First-principles data

Ga2B3N3P2 [Cm], under 5 GPa; DFT-r2SCAN; cell volume per atom 10.1 Å³ per atom
ordered Cd1.5Mg0.5SnO4 [Pm], -2% equibiaxial strain in (100); SevenNet-l3i5 (machine-learned potential); cell volume per atom 12.5 Å³ per atom
gallium indium oxide GaInO3 [R-3c]; DFT-PBEsol; cell volume per atom 10.8 Å³ per atom [observed: GaInO3 (P63/mmc): volume = 11.42 Å³/atom (diffraction)]
Ni-Cu compound Ni2Cu [I4/mmm], +1% equibiaxial strain in (001); DFT-PBEsol; cell volume per atom 10.7 Å³ per atom
wurtzite AlP [P63mc], at 1 GPa; PBE+D3; cell volume per atom 20.3 Å³ per atom
theta-Ni2Si [P63/mmc], at 6 GPa; PET-OMat-S (machine-learned potential); cell volume per atom 10.6 Å³ per atom [observed: Ni2Si (P63/mmc) at ambient pressure: volume = 10.22 Å³/atom (diffraction)]
beta-Ta [P42/mnm], -2% uniaxial strain along [001]; DFT-PBEsol; cell volume per atom 17.9 Å³ per atom [observed: unstrained Ta (P-421m): volume = 18.44 Å³/atom (295 K, diffraction)]
tungsten rhenium oxide WReO6 [P4/mmm], -3% equibiaxial strain in (110); PET-MAD-S 1.6 (machine-learned potential); cell volume per atom 12.9 Å³ per atom
AgInSeS [I212121]; MACE-MPA-0 (machine-learned potential); cell volume per atom 27.2 Å³ per atom
ordered Zr0.5Ti0.5N [P4/mmm]; DFT-PBEsol; cell volume per atom 10.7 Å³ per atom
BaMgSeTe [R3m]; PET-OMat-S (machine-learned potential); cell volume per atom 31.7 Å³ per atom
Hf2Zr3O10 [I4/mmm], +2.25% biaxial strain in the (001) plane; DFT-PBE; cell volume per atom 11.5 Å³ per atom